First-principles data

K2TlTaSe4 (potassium thallium tantalum selenide) [No. 121], under biaxial strain of -3.6% in the (001) plane, other dimensions fixed | TASK | calculated smallest direct gap: 2.935 eV
In2Ga4PAs5 [Pmm2], -2.4% uniaxial strain along [001] | evGW0@PBEsol | calculated smallest direct gap: 0.958 eV
La6MoO12 [R-3], -0.75% biaxial strain in the (10-10) plane | TM | calculated band gap: 2.5 eV
BeGaAlTe4 (beryllium gallium aluminum telluride) [No. 82], under biaxial strain of -0.8% in the (001) plane | PET-MAD-S 1.6+D3(BJ) (machine-learned potential) (remark: without LO-TO splitting) | highest zone-center phonon frequency: 455 cm⁻¹
F4MoN2 [No. 2], ε_[100] = -1.6%, uniaxial | rMS-RPBEl | net magnetic moment: 0.3 μB per atom
Sr2ScNbO6 (strontium scandium niobium oxide) [No. 12] | MACE-MPA-0+D3(BJ) (machine-learned potential) | formation energy: -3.3 eV per atom
C2SiW [No. 26] | LDA (remark: doubtful: it includes the strain energy of another functional's geometry) | formation energy: 0.3 eV per atom
BeZn3Te4 (beryllium zinc telluride) [No. 121], under biaxial strain of +2% in the (001) plane, other dimensions fixed | GGA-PBEsol (remark: without LO-TO splitting) | highest zone-center phonon frequency: 415 cm⁻¹
STeW [No. 160], under biaxial strain of -1.5% in the (0001) plane, other dimensions fixed | r²SCAN+D3(BJ) | mean distance to the nearest neighbour: 2.511 Å | shortest distance from S to its first shell of neighbours: 2.415 Å | longest distance from S to its first shell of neighbours: 2.415 Å
InHgBi2Sb2 (indium mercury bismuth antimonide) [No. 6] | PET-OMat-S (machine-learned potential) | formation energy: 0.1 eV per atom
hexagonal Co2Ge [P63/mmc] | RPA@r²SCAN (remark: doubtful: a missing or small moment may come from starting with too little spin, or none) | formation energy: 0.0 eV per atom
Ca2Ag3Au3Ga4 intermetallic [No. 44] | LDA | density of states within about 0.4 eV of the Fermi level: 0.330 states/eV per atom
LaNi2Ge (lanthanum nickel germanide) [No. 166] | rev-vdW-DF2 | mean Fermi velocity: 4.082 10⁵ m/s
MoAu3 [Pmmn] | LDA | calculated band gap: 0.0 eV
MgZrAuAg intermetallic [No. 216] | EAM (force field) | longitudinal speed of sound in a polycrystal: 4.126 km/s | transverse speed of sound in a polycrystal: 1.735 km/s | elastic Debye temperature: 217.1 K
Fe5Ni intermetallic [No. 123] | rev-vdW-DF2 (remark: not the ground state) | density of states within about 0.2 eV of the Fermi level: 0.902 states/eV per atom | spin polarisation near the Fermi level: -23.24 % | largest spin moment on one atom: 2.437 μB
ordered Hf0.5Zr0.5RuSn [No. 115] | GGA-PBEsol | formation energy: -0.3 eV per atom
IrPdZnGa [F-43m] | r²SCAN+rVV10 | volume: 14 Å³ per atom
WMoIrCo intermetallic [No. 47], with the lattice vectors of WMoIrPt | PBEsol+SOC | net magnetic moment: 0.0 μB per atom
CaGeIn4Se8 [R3m] | GGA-PBEsol | formation energy: -0.6 eV per atom
B2Bi5Ga2In [No. 160] | r²SCAN | formation energy: 0.4 eV per atom
wakefieldite (yttrium orthovanadate), [001], [100] shear strain component = +4.5% | HSE (remark: without LO-TO splitting) | highest zone-center phonon frequency: 942 cm⁻¹ [experimental value: unstrained YVO4 (I41/amd): highest zone-centre phonon 890 cm⁻¹ (spontaneous Raman)]
CaIn2SnO6 (calcium indium tin oxide) [No. 146] | r²SCAN | lattice constant a: 5.531 Å | lattice constant c: 14.74 Å | density: 6.180 g/cm³ | mean distance to the nearest neighbour: 2.111 Å
ordered GaSe0.75S1.25 [No. 1], under biaxial strain of -1.2% in the (001) plane | DD-RSH-CAM | calculated band gap: 2.2 eV
1T-tantalum disulfide, under biaxial strain of +2.4% in the (0001) plane, other dimensions fixed | r²SCAN | density of states within about 0.2 eV of the Fermi level: 0.623 states/eV per atom | mean Fermi velocity: 4.538 10⁵ m/s
SbSc2Te [No. 166] | GGA-PBEsol | lowest optical phonon at the zone centre (negative if imaginary): 119.9 cm⁻¹ | resistivity from phonons at 300 K (in the basal plane): 23.10 μΩ cm | resistivity from phonons at 300 K (along c): 25.18 μΩ cm | electron-phonon coupling constant λ: 0.294 | electrons' mean free path at 300 K: 6.960 nm
Ba2ZnF6 (barium zinc fluoride) [No. 164], ε_[0001] = +1.5%, uniaxial | r²SCAN | lattice constant a: 5.760 Å | lattice constant c: 4.565 Å | density: 5.748 g/cm³ | mean distance to the nearest neighbour: 2.193 Å | shortest distance from Ba to its first shell of neighbours: 2.781 Å | longest distance from Ba to its first shell of neighbours: 2.885 Å
ordered Ba0.5Ca0.5As [No. 187], ε_[1-100] = +2%, uniaxial | GGA-PBEsol | volume: 31 Å³ per atom
BaLaZnIn3 intermetallic [No. 156] | HSE12 | volume: 30 Å³ per atom
MnAu7 intermetallic [No. 139] | GGA-PBEsol | bulk modulus: 165 GPa
Ga2GeSe [No. 122] | PET-MAD-S 1.6 (machine-learned potential) | shear modulus (Hill average): 30.62 GPa | Young's modulus (Hill average): 78.64 GPa | elastic constant C11: 86.80 GPa | elastic constant C12: 48.96 GPa | elastic constant C13: 45.22 GPa | elastic constant C33: 94.10 GPa
ordered Cd0.5Hg0.5S [No. 5] | GGA-PBEsol | volume: 22 Å³ per atom